DFT results

compound; symmetry; case; functional; result; observed
Ba24GaV7O40; I-4m2; -; r2SCAN+U; volume 17.4 Å3/atom; -
Cd2GeS4; I-42m, tetragonal; -; DFT-r2SCAN; B0 35 GPa; -
FePO4·H2O; C2/c, monoclinic; -; r2SCAN+U; "OH adsorption free energy 2.50 eV; η_OER 1.27 V; ΔG(OH* → O*) 2.29 eV"; -
Li2Ta3N5; C2/m, monoclinic; (102)-oriented surface; DFT-r2SCAN; γ_surf 1.25 J m⁻²; -
MgTi4Co5; R-3m, rhombohedral; -; r2SCAN+rVV10; "theoretical density 6.45 g/cc; energy relative to competing phases 7 meV per atom; cohesive energy 4.97 eV atom⁻¹; density of states at the Fermi level 0.37 per eV per atom"; -
RuNbO4; I41md; (100) surface; r2SCAN+rVV10; γ_surf 1.33 J m⁻²; -
Ti6N5; C2/m, monoclinic; -; r2SCAN+rVV10; volume 10.2 Å3/atom; -
OsIrAl2; Fm-3m, cubic; (111)-oriented surface; DFT-r2SCAN; electron work function 4.94 eV; -
orthorhombic NaTaO3; Pnma, orthorhombic; (010)-oriented surface; DFT-r2SCAN; ionisation energy 5.63 eV; -
Fe3AlSi2; P4/mmm, tetragonal; -; DFT-r2SCAN; "r2SCAN-calculated hydrogen adsorption energy ΔE_H -0.765 eV; CO adsorption energy (r2SCAN) -2.42 eV; r2SCAN adsorption energy of H relative to that of CO 1.66 eV"; -
trirutile Ta2VO6; -; -; DFT-PBEsol; B0 215 GPa; -
Ni; Fm-3m, cubic; -; r2SCAN+rVV10; magnetic moment per atom 0.75 μ_B/atom; saturation moment per atom 0.62 μB (experimental value quoted from the CRC Handbook)
KNaTeO3; P-3, trigonal; (0001)-oriented surface; DFT-r2SCAN; ionisation energy 4.03 eV; -
wolframite-type ZnMoO4; -; -; derived from HSE06, and from the study of self-trapping (r2SCAN, with the carrier's self-interaction removed), with any spin-orbit correction; calculated bandgap with any SOC correction, minus the depth of the electron polaron level 3.17 eV; -
Bi3O2S3; I4/mmm; -; r2SCAN+D4; formation energy from the elements -0.83 eV atom⁻¹; -
RuIr; P-6m2, hexagonal; -; DFT-r2SCAN; magnetic moment per atom 0.00 μ_B/atom; -
CaNi2As2; I4/mmm; (102) surface, no spin; r2SCAN+rVV10; γ_surf 1.02 J m⁻²; -
PdGa15Ge4Sb8Te4; Cm, monoclinic; (51-1)-oriented surface; r2SCAN+rVV10; γ_surf 0.71 J m⁻²; -
Ag2HgSnSe4; I-4, tetragonal; (101)-oriented surface; r2SCAN+rVV10; γ_surf 0.37 J m⁻²; -
ZnSc2Se4; Fd-3m, cubic; -; r2SCAN+rVV10; magnetic moment per atom 0.00 μ_B/atom; -
CaPb2O2Br2; C2/m; -; optB86b-vdW; calculated electronic band gap 2.36 eV; -
Gd2Si2O7; P21/c, monoclinic; (001)-oriented surface; DFT-r2SCAN; γ_surf 0.87 J m⁻²; -
Ba3V4O13; C2/c, monoclinic; Mo on the vanadium site; the study of a defect in HSE06 (with r2SCAN's lattice and size correction); "deepest defect transition level measured from the nearer of the VBM and CBM (HSE06) 1.41 eV; HSE06 donor transition level of the dopant below the conduction-band minimum 1.41 eV"; -
PdAl8Si7O28; P1, triclinic; -; DFT-r2SCAN; "maximum local magnetic moment 0.14 Bohr magnetons; net magnetization 0.00 T; energy advantage of parallel spin alignment over the best alternative arrangement 1 meV per magnetic atom"; -